## rock-salt AgF (Fm-3m)
DFT-PBEsol results
volume: 14.5 Å³ per atom
measured: volume 14.89 Å³/atom (diffraction)

## HfCrFe2 (P4/mmm), ε_[001] = -1.2%, uniaxial
DFT-PBEsol results
volume: 12.6 Å³ per atom

## NaPF6 (Fm-3m)
MACE-MPA-0 (machine-learned potential) results
volume: 15.5 Å³ per atom
measured: volume 13.79 Å³/atom (diffraction)

## Sc4InN5 (R-3m), -2% biaxial strain in the (0001) plane
DFT (LDA) results
volume: 10.9 Å³ per atom

## Ta2O5 (P-1)
PET-MAD-S 1.6 (machine-learned potential) results
volume: 13.8 Å³ per atom
measured: Ta2O5 (Pmmm): volume 12.73 Å³/atom (diffraction)

## Y2CdSe4 (P3m1)
DFT (LDA) results
volume: 31.6 Å³ per atom

## Ag3Cu3Sn2 (Pm), -1.5% equibiaxial strain in (001)
MACE-MPA-0 (machine-learned potential) results
volume: 16.8 Å³ per atom

## YVAs2 (P4/mmm)
MACE-MPA-0 (machine-learned potential) results
volume: 21.0 Å³ per atom

## LiHF2 (P4/mmm)
PET-MAD-S 1.6 (machine-learned potential) results
volume: 11.1 Å³ per atom

## Hf4WSi5 (R-3m)
DFT-PBEsol results
volume: 17.9 Å³ per atom

## cubic SrTiO3 (Pm-3m)
PET-OMat-S (machine-learned potential) results
volume: 12.3 Å³ per atom
measured: volume 11.85 Å³/atom (diffraction)

## Cd4TeS3 (P-43m), +1.6% uniaxial strain along [111]
Stillinger-Weber (force field) results
volume: 27.2 Å³ per atom

## CdAs (Fm-3m)
PET-MAD-S 1.6 (machine-learned potential) results
volume: 21.9 Å³ per atom

## MnCoNi2 (Pmmm)
DFT-PBEsol results
volume: 10.7 Å³ per atom

## Ag2InTaO5 (P4mm), 15 GPa
PET-OMAD-S (machine-learned potential) results
volume: 12.6 Å³ per atom

## SnGe3Te4 (Cm)
DFT-PBEsol results
volume: 27.3 Å³ per atom

## Sn2CSi5 (Cmm2), ε_[100] = -3%, uniaxial
DFT (LDA) results
volume: 19.7 Å³ per atom

## LiPd2Si (Fm-3m)
DFT-r2SCAN results
volume: 12.9 Å³ per atom

## In6As5Sb (P3m1), -1.5% equibiaxial strain in (11-20)
DFT (LDA) results
volume: 28.2 Å³ per atom

## ordered Cd0.8Hg0.2Te (Imm2)
Stillinger-Weber (force field) results
volume: 33.9 Å³ per atom

## monoclinic Ga2S3
DFT (LDA) results
volume: 20.5 Å³ per atom
measured: volume 21.34 Å³/atom (294 K, diffraction)

## Y5Fe2Co3Ge (Cmcm)
DFT-PBE results
volume: 19.5 Å³ per atom

## YPtBi (F-43m)
CHGNet 0.3.0 (machine-learned potential) results
volume: 25.8 Å³ per atom

## W2MoO9 (Cmmm)
DFT-PBEsol results
volume: 14.9 Å³ per atom

## Zr3Ta2Si3 (P63/mcm)
RPBE results
volume: 18.2 Å³ per atom

## Cu4BiAs3S4 (Pm), +1.6% equibiaxial strain in (001)
SevenNet-l3i5 (machine-learned potential) results
volume: 21.2 Å³ per atom

## Mg3Zn2S5 (I4/mmm)
DFT (LDA) results
volume: 16.5 Å³ per atom

## Cs2BaPbBr6 (P4/mmm)
PBE+D3 results
volume: 45.9 Å³ per atom

## CoPt3Cu2 (P3m1), -3% equibiaxial strain in (11-20)
DFT-PBEsol results
volume: 12.9 Å³ per atom

## CuIr3Ni2 (P3m1)
DFT-PBE results
volume: 13.2 Å³ per atom

## ordered W0.5Mo1.5N (P-4m2), P-4m2 ordered phase, 33% dissimilar pairs
DFT (LDA) results
volume: 11.7 Å³ per atom

## PbMnCl6 (Pmma)
DFT (LDA) results
volume: 23.6 Å³ per atom